{"formula": "PtCdS2", "sg": "No. 123", "xc": "MACE-MPA-0 (machine-learned potential)", "mean atomic volume [Å³ per atom]": 18.5}
{"formula": "BaTiO3", "sg": "Amm2", "case": "+0.5% biaxial strain in the (001) plane", "xc": "PET-OMAD-S (machine-learned potential)", "mean atomic volume [Å³ per atom]": 12.9, "lab value": "unstrained BaTiO3 (Amm2): volume = 12.85 Å³/atom (diffraction)"}